Task: estimate the PET-OMat-S (machine-learned potential) result for tetragonal Y$_{4}$Pt$_{3}$Pd (P4/mmm, tetragonal) (remark: without LO-TO splitting).
Answer: maximum zone-center phonon frequency (no LO-TO splitting) 195 1/cm

Task: estimate the r2SCAN meta-GGA result for L12 Ni$_{3}$Pd (Pm$\bar{3}$m, cubic).
Answer: average volume per atom 11.7 Å3/atom

Task: estimate the r2SCAN meta-GGA result for tetragonal RbNa$_{2}$SbO$_{4}$ (I$\bar{4}$2m, tetragonal).
Answer: conduction-band effective mass 0.46 m0

Q: What does MS2 give for NiAgIn (F-43m)?
A: The E$_{form}$ is 0.15 eV atom⁻¹.

Q: What does HSE06 hybrid DFT give for orthorhombic TaNb$_{5}$AsSb$_{5}$ (Imm2, orthorhombic) (remark: doubtful: it includes the strain energy of another functional's geometry)?
A: The E$_{form}$ is -0.33 eV atom⁻¹.

Q: What does r2SCAN meta-GGA give for rhombohedral GeTe (under biaxial strain of -0.5% in the (0001) plane)?
A: The total energy per atom referenced to zero strain is 0.407 meV per atom and the average in-plane normal stress (+ tensile, − compressive) is -0.467 GPa.

Q: What does GFN1-xTB (tight binding) give for trigonal ordered Sn$_{0.125}$Ge$_{0.125}$Si$_{0.75}$ (P3m1, trigonal)?
A: The average volume per atom is 23.3 Å3/atom.

Task: estimate the HISS result for In6P3AsSb2 (P3m1) (-1.5% uniaxial strain along [1-100]) (remark: doubtful: the result may have an error that comes from the set-up or the analysis).
Answer: total energy per atom referenced to zero strain 2.305 meV per atom and stress along the uniaxial loading direction (positive for tension) -1.613 GPa

Task: estimate the r2SCAN meta-GGA result for tetragonal GaAlNP (P$\bar{4}$m2, tetragonal).
Answer: lattice parameter along the a axis 3.507 Å, lattice parameter c 9.838 Å, theoretical density 3.889 g/cc and average nearest-neighbor distance 2.076 Å

Task: estimate the r2SCAN meta-GGA result for tetragonal ordered Sc$_{2}$Hf$_{0.5}$Ti$_{0.5}$In$_{3}$ (I4/mmm, tetragonal).
Answer: lattice parameter along the a axis 4.433 Å, lattice parameter c 26.32 Å, theoretical density 7.030 g/cc, average nearest-neighbor distance 3.104 Å, shortest center-to-vertex distance in the Hf coordination polyhedron 3.074 Å and d$_{max}$ from Hf to its first coordination shell 3.135 Å

Task: estimate the CHGNet 0.3.0 (machine-learned potential) result for hexagonal Ti$_{2}$Se (P6$_{3}$/mmc, hexagonal).
Answer: average volume per atom 17.5 Å3/atom
As measured, Ti2Se (Pnnm) has a volume of 16.46 Å³/atom (diffraction).

Q: What does GGA-PBEsol give for orthorhombic ZrWO$_{4}$ (Cmmm, orthorhombic)?
A: The E$_{form}$ is -2.52 eV atom⁻¹.

Task: estimate the GGA-PBEsol result for Fe5Ge (P-3m1).
Answer: average volume per atom 11.1 Å3/atom

Q: What does DFT-LDA give for monoclinic Ag$_{2}$ZnSiSe$_{2}$S$_{2}$ (C2, monoclinic)?
A: The E$_{form}$ is -0.45 eV atom⁻¹.

Q: What does PET-OMAD-S+D3(BJ) (machine-learned potential) give for orthorhombic ZrSe$_{5}$ (Cmcm, orthorhombic)?
A: The average volume per atom is 23.5 Å3/atom.

Task: estimate the r2SCAN meta-GGA result for tetragonal ordered In$_{0.5}$Al$_{0.5}$N (I$\bar{4}$2d, tetragonal) (-1% uniaxial strain parallel to [001]).
Answer: average lateral strain 0.366 %

Task: estimate the GGA-PBEsol result for NiRh2Zn3 (P4/mmm) (on the lattice of NiAu2Zn3).
Answer: ρ$_{ph}$(300 K) in the ab plane 9.579 μΩ-cm, c-axis ρ$_{e}$-ph at 300 K 12.86 μΩ-cm, electron-phonon mass enhancement parameter λ 0.222 and electronic mean free path ℓ at 300 K 12.66 nm

Task: estimate the r2SCAN meta-GGA result for monoclinic ordered K$_{0.5}$Rb$_{0.5}$TlO (Cm, monoclinic) (under biaxial strain of -0.8% in the (010) plane) (remark: without LO-TO splitting).
Answer: maximum zone-center phonon frequency (no LO-TO splitting) 374 1/cm

Task: estimate the r2SCAN meta-GGA result for tetragonal PVO$_{4}$ (I4$_{1}$/amd, tetragonal).
Answer: net spin moment 0.33 Bohr magnetons per atom

Task: estimate the rSCAN result for AgLaSn (P4/nmm) (remark: doubtful: it includes the strain energy of another functional's geometry).
Answer: E$_{form}$ -0.68 eV atom⁻¹

Q: What does r2SCAN meta-GGA give for orthorhombic HfZrCo$_{2}$Zn (Imm2, orthorhombic) (+0.75% uniaxial strain parallel to [010])?
A: The lowest optical phonon frequency at Γ (imaginary shown as negative) is 127.7 1/cm.

Task: estimate the r2SCAN meta-GGA result for cubic BaSrIrNiO$_{6}$ (F$\bar{4}$3m, cubic).
Answer: net spin moment 0.50 Bohr magnetons per atom

Task: estimate the vdW-DF2 result for 3R-WSe$_{2}$ (ε$_{biax}$ = +1% in the (0001) plane, all other strains zero).
Answer: computed E$_{gap}$ 0.83 eV
Measurements on WSe2 (phase not stated) find a band gap of 1.2 eV (indirect, bulk, p-type).

Task: estimate the GGA-PBEsol result for monoclinic YHOSe (P2$_{1}$/m, monoclinic).
Answer: bulk modulus B 66 GPa

Q: What does r2SCAN meta-GGA give for orthorhombic FrCs$_{3}$CuBr$_{3}$ (Amm2, orthorhombic)?
A: The conduction-band effective mass is 0.60 m0.

Task: estimate the AM05 result for monoclinic GaB$_{4}$As$_{5}$ (Cm, monoclinic) (remark: doubtful: it includes the strain energy of another functional's geometry).
Answer: E$_{form}$ 0.01 eV atom⁻¹

Q: What does GGA-PBEsol give for fluorite-type PtSn$_{2}$ (Fm$\bar{3}$m, cubic) (under biaxial strain of +1.2% in the (110) plane)?
A: The lowest optical phonon frequency at Γ (imaginary shown as negative) is 119.9 1/cm.

Q: What does GGA-PBEsol give for rhombohedral ordered Ge$_{0.25}$Si$_{0.75}$ (R3m, rhombohedral)?
A: The lowest optical phonon frequency at Γ (imaginary shown as negative) is 89.81 1/cm, the average lattice thermal conductivity at 300 K is 67.44 W m-1 K-1, the phonon thermal conductivity κ$_{ph}$ in the plane normal to c at 300 K is 72.25 W m-1 K-1, the lattice thermal conductivity κ$_{L}$ along c at 300 K is 57.82 W m-1 K-1 and the Tr(κ$_{L}$)/3 at 300 K with zero isotopic mass variance is 75.64 W m-1 K-1.
Measurements on Ge0.25Si0.75 (alloy, amorphous) find a thermal conductivity of 0.76 W/(m K) (298 K, sputtered film, out-of-plane) and a thermal conductivity of 0.76 W/(m K) (298 K, cross-plane, sputtered film).

Q: What does r2SCAN+D3(BJ)-ATM give for rhombohedral CaCuF$_{6}$ (R$\bar{3}$, rhombohedral) (under biaxial strain of -1.6% in the (0001) plane)?
A: The spin polarization P close to the Fermi level is 100 %, the maximum local spin moment is 0.663 μB, the total energy per atom referenced to zero strain is 0.800 meV per atom and the average in-plane normal stress (+ tensile, − compressive) is -0.858 GPa.

Q: What does r2SCAN meta-GGA give for hexagonal CePdSb (P6$_{3}$/mmc, hexagonal)?
A: The average volume per atom is 24.8 Å3/atom.

Q: What does GW (G₀W₀@LDA) give for epsilon-In$_{2}$S$_{3}$ ([0001], [1$\bar{1}$00] shear strain component = +3%)?
A: The computed E$_{g}$^dir is 1.405 eV.
When unstrained In2S3 (β, I41/amd) is measured, the smallest direct gap is 2.03 eV (300 K, optical).

Q: What does GGA-PBEsol give for trigonal ordered Cs$_{0.5}$Rb$_{0.5}$ZnP (P$\bar{3}$m1, trigonal)?
A: The direction-averaged hole mass m$_{h}$ (harmonic mean) is 0.184 m0, the Hill-averaged shear modulus G$_{H}$ is 26.89 GPa, the VRH-averaged elastic modulus E is 65.70 GPa, the elastic constant C$_{11}$ is 105.2 GPa and the elastic constant C$_{12}$ is 30.02 GPa.